Task: estimate the WC result for MnRuNiAl (F4̄3m).
Answer: near-Fermi-level density of states (DOS, window half-width ≈ 0.2 eV) 0.654 states/eV per atom, mean carrier speed at the Fermi energy 1.559 10⁵ m/s, spin polarization near EF 73.22 % and max. atomic spin moment ms 3.034 μ_B

Q: What does PET-MAD-S 1.6 (machine-learned potential) give for Li2HgPbTe4 (I-42m)?
A: The volume per atom is 33.7 Å³/atom.

Q: What does HSE06 give for VPtNi (P6̄m2)?
A: The volume per atom is 12.7 Å³/atom.

Q: What does LDA give for Rh2In3 (P-3m1)?
A: The volume per atom is 18.4 Å³/atom.

Task: estimate the vdW-DF3-opt1 result for RuAgZn2 (P4/mmm) (remark: without LO-TO splitting).
Answer: highest optical phonon frequency at Γ 235 1/cm

Task: estimate the r2SCAN result for MgCdZn₃Te₅ (R3m).
Answer: formation energy per atom -0.65 eV per atom

Q: What does PBEsol give for HfMoV₄ (F4̄3m)?
A: The min. optical phonon freq. at Γ (imag. as negative) is 165.4 1/cm.

Q: What does r2SCAN+rVV10 give for BaTiTa₂O₈ (P3̄m1)?
A: The calculated Eg^dir is 3.487 eV.

Task: estimate the PET-OMat-S (machine-learned potential) result for Ni₂PtAg₃Bi₆ (R3̄).
Answer: volume per atom 23.9 Å³/atom

Task: estimate the r2SCAN result for ilmenite-type LN (+1.5% shear strain between [1-100] and [11-20]).
Answer: min. optical phonon freq. at Γ (imag. as negative) 173.5 1/cm

Task: estimate the r2SCAN result for CaYAgZn (F4̄3m).
Answer: volume per atom 23.7 Å³/atom

Task: estimate the LDA result for CsRbHfBr₄I₂ (Cm) (remark: doubtful).
Answer: electron band mass 1.31 m_0

Q: What does r2SCAN give for Ca₂NiIn (P4/mmm)?
A: The volume per atom is 23.8 Å³/atom.

Task: estimate the CAM-B3LYP+SOC result for Y2Sc2AlN5 (R3m) (-2% uniaxial strain along [1-100]).
Answer: calculated bandgap energy 3.91 eV

Q: What does HSE06 give for Sn₂GeSi₅ (P3m1) (-0.8% biaxial strain in the (0001) plane) (remark: doubtful)?
A: The calculated Eg^dir is 0.309 eV.

Q: What does r2SCAN give for Zn₅SeTe₄ (Imm2) (remark: without LO-TO splitting)?
A: The highest optical phonon frequency at Γ is 211 1/cm.

Task: estimate the r2SCAN result for alpha-zinc pyrovanadate (-1.5% uniaxial strain along [001]).
Answer: min. optical phonon freq. at Γ (imag. as negative) 71.16 1/cm, average high-frequency dielectric constant 4.155 and static refractive index n(0) averaged over directions 2.038

Q: What does LDA give for SrPb₂Te₃ (P3̄m1) (remark: doubtful: it includes the strain energy of another functional's geometry)?
A: The formation energy per atom is -0.79 eV per atom.

Task: estimate the HSE06 result for SrLaAuGa (F4̄3m).
Answer: min. optical phonon freq. at Γ (imag. as negative) 51.20 1/cm

In experiments on BeTe (F-43m), the highest zone-centre phonon is 461 cm⁻¹ (film, Raman scattering).
Q: What does GFN1-xTB (tight binding) give for wurtzite beryllium telluride (remark: without LO-TO splitting)?
A: The highest optical phonon frequency at Γ is 652 1/cm.

Q: What does r2SCAN give for In₄AlGaN₆ (Pm) (-1% uniaxial strain along [100])?
A: The strain energy is 0.829 meV per atom and the axial stress under uniaxial loading (tensile positive) is -1.893 GPa.

Q: What does r2SCAN give for Al₃NP₂ (P4̄m2) (+3% uniaxial strain along [001])?
A: The min. optical phonon freq. at Γ (imag. as negative) is 101.3 1/cm, the average lattice thermal conductivity at 300 K is 33.11 W/(m K), the κL (⊥ c, 300 K) is 37.90 W/(m K), the lattice thermal conductivity κL along c at 300 K is 23.54 W/(m K) and the isotopically pure lattice thermal conductivity κ_pure at 300 K, averaged over x, y and z is 33.12 W/(m K).

Q: What does AM05 give for ZrAgGa (C2/m)?
A: The near-Fermi-level density of states (DOS, window half-width ≈ 0.2 eV) is 0.623 states/eV per atom.

Q: What does HISS give for VNi2Si3 (P-4m2)?
A: The min. optical phonon freq. at Γ (imag. as negative) is 149.2 1/cm.

Task: estimate the r2SCAN result for C49 TiSi2 (Cmcm) (+4.5% uniaxial strain along [001]) (remark: without LO-TO splitting).
Answer: highest optical phonon frequency at Γ 437 1/cm

Q: What does PBEsol give for C15 TaV₂ (Fd3̄m) (-1.6% biaxial strain in the (111) plane)?
A: The min. optical phonon freq. at Γ (imag. as negative) is 158.4 1/cm.

Task: estimate the BLYP result for B₃N₂P (Imm2) (+2.4% biaxial strain in the (100) plane).
Answer: strain energy 18.31 meV per atom and mean in-plane stress (negative in compression) 14.37 GPa

Q: What does LDA give for BaPbHf₂O₆ (Imm2)?
A: The calculated Eg^dir is 3.869 eV.

Q: What does PBEsol give for MgSr₂Zn (Fm3̄m)?
A: The min. optical phonon freq. at Γ (imag. as negative) is 63.69 1/cm, the electron-phonon interaction constant lambda is 0.374 and the electron mean free path at 300 K is 5.838 nm.

Q: What does HISS+SOC give for K2CdSnS4 (I-4) (at 2 GPa)?
A: The calculated Eg^dir is 3.373 eV.

Q: What does r2SCAN give for NaLi₂BiCl₆ (R3) (on the lattice of NaLi2BiBr6)?
A: The min. optical phonon freq. at Γ (imag. as negative) is 53.89 1/cm.

Q: What does PBEsol give for GdPt5Al2 (I4/mmm)?
A: The volume per atom is 15.7 Å³/atom.